Task: estimate the PET-MAD-S 1.6 (machine-learned potential) result for the CaPtSiGe$_2$(100) surface (I4mm) (8.7-Å-thick slab).
Answer: γ$_{surf}$ 0.86 J/m²

Q: What does r²SCAN give for a (110) slab of Mg-Mn-Au compound MgMnAu$_2$ (P4/mmm) (6.8-Å-thick slab)?
A: The total magnetic moment per atom is 1.15 μB per atom.

Task: estimate the PBEsol result for a 2D form of tin platinum selenide SnPtSe$_4$.
Answer: VBM depth below vacuum 5.45 eV

Task: estimate the r²SCAN result for In$_2$Al$_2$PSb$_3$ (Cm).
Answer: electron effective mass m* 0.09 m_e

Task: estimate the PBEsol result for the (010) surface of Ag5Cu4 (Fmmm) (8.1 Å film).
Answer: mean density of states in a window of roughly ±0.2 eV centred on E$_F$ 0.340 states/eV per atom

Task: estimate the SevenNet-0 (machine-learned potential) result for a neutral Ge vacancy (next to 3 C and 1 Si) in GeSi3C (Cm) (40-atom cell, from the pure elements).
Answer: defect formation enthalpy ΔH$_f$ 2.70 eV

Task: estimate the r²SCAN result for the cadmium mercury zinc selenide Cd$_2$HgZn$_2$Se$_5$ (R3m).
Answer: volume per atom 26.4 A^3/atom

Task: estimate the PBEsol result for iridium substituting for ruthenium (Ir$_{Ru}$) in barium ruthenium nickel oxide Ba$_3$Ru$_2$NiO$_9$ (P-3m1) (1 out of 4) (remark: not the ground state; doubtful).
Answer: mean density of states in a window of roughly ±0.4 eV centred on E$_F$ 0.501 states/eV per atom, DOS spin polarization near E$_F$ -2.72 %, total spin magnetic moment of the cell 9.875 Bohr magnetons and largest local spin magnetic moment μ$_{spin}$ 1.568 Bohr magnetons

Q: What does r²SCAN give for ordered Ta$_5$Ge$_{2.5}$Si$_{0.5}$ (F222)?
A: The lattice constant a is 9.344 angstrom, the length of lattice vector b is 9.348 angstrom and the cell length c is 12.01 angstrom.

Task: estimate the r²SCAN+SOC result for the (101) surface of Ta2Ru3Al (P4/mmm) (11.8 Å film).
Answer: work function φ 3.74 eV

Q: What does optB86b-vdW give for the manganese germanide Mn$_3$Ge (P6$_3$/mmc)?
A: The mean density of states in a window of roughly ±0.4 eV centred on E$_F$ is 1.246 states/eV per atom, the DOS spin polarization near E$_F$ is 40.64 % and the largest local spin magnetic moment μ$_{spin}$ is 1.421 Bohr magnetons.
As measured, it has an ordered moment of 2.5 μB (for Mn, roughly, at 100 K, by neutron diffraction, on a powder).

Task: estimate the r²SCAN result for the Pd-Au-In compound Pd$_5$AuIn$_2$ (I4/mmm).
Answer: lattice constant a 5.799 angstrom and cell length c 7.799 angstrom

Q: What does r²SCAN give for niobium substituting for molybdenum (Nb$_{Mo}$) in hafnium molybdenum silicide HfMoSi (P31m) (1 out of 9)?
A: The substitution energy is 0.09 eV.

Q: What does PBEsol give for Ag$_2$InBSe$_4$ (I-4)?
A: The electron effective mass m* is 0.07 m_e.

Q: What does HSE06 give for gallium substituting for tin (Ga$_{Sn}$) in Cu$_2$CdSnS$_2$Se$_2$ (Fmm2) (1 out of 4) (remark: doubtful)?
A: The calculated largest energy gap near the Fermi level is 0.988 eV.

Q: What does HSE06 give for Ba$_2$SrFeSn$_2$O$_9$ (P3m1)?
A: The total magnetic moment per atom is 0.27 μB per atom.